Simulation summary

AlCu2InO4 in P-3m1 (-1.6% biaxial strain in the (0001) plane) was studied in HSE06, where its calculated smallest direct gap equals 3.355 eV.
Within r2SCAN, SrAl2HfO6 in R32 (at 4 GPa) is found to have a calculated smallest direct gap of 4.411 eV.
Within HSE06@PBE, a 2D form of HfSSe (uniaxial ε = +3.2% along the shortest lattice translation) is found to have a calculated smallest direct gap of 2.335 eV.
Within PBEsol, Pb2ZrHfO6 in P4mm, #99 (fixed Pb2ZrTiO6 cell) is found to have a calculated smallest direct gap of 2.716 eV.
Within LDA, Al2S3 in R-3c, #167 is found to have a calculated smallest direct gap of 2.687 eV. In the lab, Al2S3 (P61) shows a band gap of 4.1 eV.
CsCdClI2 in Pmmm, #47 (biaxially strained by +1% in the (010) plane, cell otherwise fixed) was studied in r²SCAN+D3(BJ), where its calculated smallest direct gap equals 2.237 eV.
Within HSEsol, Y3AlO6 in R3, #146 (fixed In3AlO6 cell) is found to have a calculated smallest direct gap of 6.708 eV.
Within HSE06, LuScTa2O8 in P2, #3 (remark: doubtful) is found to have a calculated smallest direct gap of 1.784 eV.
CuInTe2 in I-42d was studied in HSEsol, where its calculated smallest direct gap equals 0.913 eV. When it is measured, the band gap is 0.96 eV (chalcopyrite, 300 K).
Within HSE06@PBE, PbMgSeTe in R3m, #160 is found to have a calculated smallest direct gap of 1.377 eV.
Within PBE, In3GaTe2Se2 in F222, #22 (biaxially strained by +1.5% in the (010) plane, cell otherwise fixed) (remark: doubtful: the gap is so narrow that the bands may be crossed or inverted) is found to have a calculated smallest direct gap of 0.193 eV.
Within HSE06@PBE, KPb2AsF2 in P-6m2, #187 (at p = 2 GPa) is found to have a calculated smallest direct gap of 1.672 eV.
Within PBEsol, a 2D form of Sb2Se2Te (strained +0.75% along both in-plane axes) is found to have a calculated smallest direct gap of 0.930 eV.
LaScTaNbO8 in P2, #3 (fixed LaLuTaNbO8 cell) was studied in HSE06, where its calculated smallest direct gap equals 5.082 eV.
Within PBE0, Sn2HfSiO8 in Cmm2 is found to have a calculated smallest direct gap of 4.554 eV.
Within HSE06, MgCdNF in P3m1, #156 (at p = 3 GPa) is found to have a calculated smallest direct gap of 0.249 eV.
α-Li3N ((0001)-plane biaxial strain: -1%) was studied in HSE06@PBE, where its calculated smallest direct gap equals 2.325 eV.
Within HSE06, Ti2SiGeO8 in Imm2, #44 ((001)-plane biaxial strain: -3%) is found to have a calculated smallest direct gap of 3.275 eV.
HfZrSi2O8 in C222, #21 was studied in PBE+U, where its calculated smallest direct gap equals 3.701 eV.
Within GFN1-xTB (tight binding), Si11GeN16 in P1, #1 is found to have a calculated smallest direct gap of 4.216 eV.
BiSbSeTe2 in Cm was studied in r²SCAN0, where its calculated smallest direct gap equals 1.175 eV.
WMoS4 in Pmma, #51 (at p = 1 GPa) was studied in optB88-vdW, where its calculated smallest direct gap equals 1.427 eV. Experiment gives WMoS4 (alloy, P63/mmc) at ambient pressure a smallest direct gap of 1.85 eV (photoluminescence).
LiBiTi2O6 in P4/mmm was studied in PBEsol, where its calculated smallest direct gap equals 2.281 eV.
Ga2AlP3 in Cmc21, #36 ((100)-plane biaxial strain: +0.8%) was studied in PBEsol, where its calculated smallest direct gap equals 1.558 eV.
Within LDA, cubic PbTiO3 in Pm-3m (started as Pm-3m) is found to have a calculated smallest direct gap of 1.597 eV.
Y3TaO7 in Cmcm, #63 was studied in PBE, where its calculated smallest direct gap equals 3.594 eV.
spinel Si3N4 (at p = 3 GPa) was studied in mBJ, where its calculated smallest direct gap equals 4.843 eV. Experimentally, Si3N4 (cubic spinel, Fd-3m) at ambient pressure has a band gap of 4.8 eV (powder, soft X-ray absorption and emission spectroscopy).
Within rev-vdW-DF2, SrPbF4 in P4/nmm, #129 (fixed BaPbF4 cell) is found to have a calculated smallest direct gap of 4.310 eV.
Within PBEsol, Cs2Pt3S2Se2 in Fmm2, #42 (uniaxial [100] strain of +1.5%) is found to have a calculated smallest direct gap of 1.461 eV.
Mg4CBr4 in I4/mmm, #139 was studied in PBE, where its calculated smallest direct gap equals 0.901 eV.
Within PBEsol, SnGe4SeTe4 in Cm, #8 ((010)-plane biaxial strain: +1%) is found to have a calculated smallest direct gap of 0.347 eV.
Within HSE06, NaCl-type SrTe is found to have a calculated smallest direct gap of 3.244 eV. In the lab, SrTe (Fm-3m) shows a smallest direct gap of 3.6 eV (optical spectroscopy).